Simulation summary

Bi2O2(C2O4) (space group I-42m, #121) was studied in HSE06 with spin-orbit coupling, where its CBM spin splitting (HSE06) equals 185 meV, its HSE06 band gap including spin-orbit coupling equals 3.04 eV, its uniaxial share of the spin texture around the valence band maximum, calculated with HSE06 equals 82 %, its valence-band-edge spin splitting calculated with HSE06 equals 2 meV, its VBM k-linear spin-splitting strength (HSE06+SOC) equals 0.11 eV Å and its HSE06 lowest direct band gap minus fundamental band gap, both including spin–orbit coupling equals 0.21 eV.
Within r²SCAN+rVV10, Bi4CuNb6Te10 (space group I-43m, #217) is found to have a magnetic moment per atom of 0.00 μB/atom.
Within r2SCAN, Mg3TiVN5 (space group P21, #4) is found to have a shear modulus of elasticity of 61 GPa and an elastic modulus of 160 GPa.
Within r2SCAN, Pt6Si5 (space group P21/m, #11) is found to have a K_0 of 198 GPa.
ScZrTc4 (space group P-3m1, #164) was studied in r2SCAN, where its K_0 equals 214 GPa.
RbBiO3 (space group Fd-3m) was studied in r2SCAN, where its shear modulus of elasticity equals 53 GPa and its elastic modulus equals 134 GPa.
Within Boltzmann equation in PET-MAD, on a structure that the potential relaxed and DFT didn't, NaSrI3 (space group R3c) (temperature: 300) is found to have an average phonon broadening relative to mode frequency at 300 K from the BTE with a machine-learning force field of 6.00 %.
Rb3TlNd4Te8 (space group R-3m, #166) was studied in r²SCAN+rVV10, where its D_calc equals 5.60 g/cm³ and its energy above the convex hull of competing phases equals 3 meV/atom.
Within r2SCAN, orthorhombic In2W3O12 is found to have a volume per atom of 18.7 Å³ per atom. Experiment gives it a volume of 18.38 Å³/atom (diffraction).
Within r2SCAN, MgZnNb2N4 (space group R3m, #160) is found to have a magnetic moment per atom of 0.00 μB/atom.
The (001) surface of alpha-SnO (space group P4/nmm) was studied in r2SCAN, where its ionization potential (IP) equals 4.51 eV. As measured, SnO (P4/nmm) has an ionisation energy of 4.65 eV (film, p-type, measured in air, photoelectron spectroscopy in air).
Within r2SCAN, ScTc2 (space group I4/mmm, #139) is found to have a shear modulus of elasticity of 107 GPa and an elastic modulus of 269 GPa.
spinel MgRh2O4 (space group Fd-3m, #227) (temperature: 300) was studied in Boltzmann equation in the hybrid HSE06, where its orientationally averaged κ_ph at T = 300 K from the BTE with HSE06 force constants equals 69.92 W m⁻¹ K⁻¹, its smallest eigenvalue of the HSE06 κ_l tensor at 300 K equals 69.9 W m⁻¹ K⁻¹, its κ_ph anisotropy ratio (max/min, 300 K, HSE06-BTE) equals 1.00, its average phonon linewidth-to-frequency ratio at 300 K from the Boltzmann transport equation with HSE06 equals 0.46 % and its fractional contribution of the wave-like channel to κ_ph at T = 300 K (BTE, HSE06 force constants) equals 0.62 %.
HfSnTe3 (space group Fddd, #70) (temperature: 600, bands: hse06, carriers: holes, doping: 19) was studied in AMSET without the carriers' screening of phonons (r²SCAN's bands fitted to HSE06's, with spin-orbit coupling), where its p-type carrier mobility at 600 K computed with AMSET equals 19 cm² V⁻¹ s⁻¹, its second-best-axis μ_p at 600 K computed with AMSET equals 16 cm² V⁻¹ s⁻¹, its fraction of hole scattering due to polar phonons in the pure crystal at 600 K equals 96 %, its Fröhlich scattering rate for holes in the pristine material at 600 K equals 154.1 per ps, its hole mobility at p = 10¹⁹ cm⁻³ and 600 K (AMSET) equals 18 cm² V⁻¹ s⁻¹ and its AMSET-predicted p-type electrical conductivity at a carrier density of 10¹⁹ cm⁻³ and T = 600 K equals 29 S/cm.
LuAg4 (space group I4/m, #87) was studied in r2SCAN, where its K_0 equals 98 GPa.
Within the Boltzmann equation for a metal (r²SCAN, scaled by Ziman's formula, with PBEsol's spin-orbit correction), LuYAsTe (space group R3m, #160) (spin-orbit: if heavy) is found to have a Ziman resistivity ρ_e-ph at T = 77 K (r²SCAN plus SOC correction, if any) of 4.51 μΩ·cm.
Ca8Cr3IrV4O24 (space group P-1, #2) was studied in r²SCAN+U, where its energy above the convex hull of competing phases equals 51 meV/atom.
Within DD-r²SCANH with spin-orbit coupling, Rb4CaO3 (space group Cc) is found to have a lowest direct band-to-band transition energy minus band gap in DD-r2SCANH of 0.08 eV.
FeZn3 (space group Pm-3m, #221) was studied in r2SCAN, where its max. atomic moment equals 2.55 μB, its magnetisation μ_0M equals 0.50 T, its magnitude of the spin polarization at the Fermi level equals 26 % and its FM stabilisation energy against the most favourable competing order equals 39 meV per magnetic atom.
the CdZnP4(010) surface (space group Cc, #9) was studied in r2SCAN, where its surface energy γ equals 0.67 J m-2.
The (332) surface of NbNOF6 (space group I213) was studied in r²SCAN+rVV10 (remark: perhaps lowered by a distortion), where its surface energy γ equals 0.23 J m-2.
Ca2MgZn (space group Fm-3m, #225) was studied in r2SCAN, where its magnetic moment per atom equals 0.00 μB/atom.
δ-WN (space group P-6m2) (no spin) was studied in r2SCAN, where its theoretical band gap equals 0.00 eV.
Ga3AsS3 (space group Cm, #8) was studied in DD-RSH-CAM with spin-orbit coupling, where its theoretical energy by which the lowest direct gap exceeds the band gap with the DD-RSH-CAM functional equals 0.06 eV.